Computed values

Experiment gives BaTb2NiO5 (Immm) a volume of 13.90 Å³/atom (diffraction). Calculations on orthorhombic BaTb2NiO5 (space group Immm) with r2SCAN+rVV10 yield a volume of 14 Å³/atom. With DFT (r2SCAN), we obtain for cubic Li9Mg3Ir4 (space group Pm-3m) a volume of 14 Å³/atom. Calculations on cubic NiCuAl2 (space group Fm-3m) with DFT (r2SCAN) yield a density of 5.97 g/cm³, an energy above competing phases of 24 meV/atom, a cohesive energy of 4.40 eV/atom and a states at Fermi level of 0.22 per eV per atom. Experiment gives CsPbF3 (Pm-3m) a density of 6 g/cm³. With DFT (r2SCAN), we obtain for rhombohedral cesium lead trifluoride a density of 5.97 g/cm³, an energy above competing phases of -15 meV/atom and a cohesive energy of 3.93 eV/atom. With DFT (PBE), we obtain for tetragonal Lu2Pd4ZnSn (space group P4/mmm) a density of 10.89 g/cm³, an energy above competing phases of 21 meV/atom, a cohesive energy of 4.22 eV/atom and a states at Fermi level of 0.49 per eV per atom. With DFT (r2SCAN), we obtain for hexagonal ScPt2Ga (space group P6_3/mmc) a volume of 17 Å³/atom. With DFT (r2SCAN), we obtain for orthorhombic Sr2InBSe5 (space group Pmc2_1) a volume of 28 Å³/atom. In the lab, Tl4PbTe3 (I4/mcm) shows a band gap of 0.19 eV (tetragonal, single crystal, ellipsometry / UV-vis diffuse reflectance). With hybrid DFT (HSE06), we obtain for tetragonal Tl4PbTe3 (space group I4/mcm) a calculated least direct gap of 0.37 eV. With r2SCAN+U, we obtain for orthorhombic CsOsWO6 (space group Imma) a formation energy of -1.9 eV/atom. With a learned potential, at 300 K with vibrations, on a structure that the potential relaxed and DFT didn't, we obtain for rhombohedral ordered BSe0.5S0.5 (space group R-3m) a volume at 300 K with vibrations by a learned potential of 15.03 Å³ per atom. Calculations on FeNi2Al3 (space group P-3m1) with DFT (r2SCAN) yield a largest atomic moment of 1.55 μB, a magnetisation of 0.00 T, a size of the spin polarisation at Fermi level of 0.0 % and a lead of parallel spins over the best other order of -13 meV per magnetic atom. Calculations on monoclinic LiMnGe2O6 (space group C2/c) (element: Li) with r2SCAN+U yield a calculated band gap with all the Li removed of 2.06 eV.